Calculated properties

Formula & Space group & System & Theory & Theoretical bandgap [eV] & experimental value \\
\hline
GaAl$_{5}$Sb$_{6}$ & No. 156 & - & HSE06@PBE & 1.2 & - \\
α-GeSe & - & +1.5% uniaxial strain along [001], other dimensions held & rSCAN & 1.1 & unstrained GeSe (Pnma): band gap 1.0 eV (single crystal, optical absorption) \\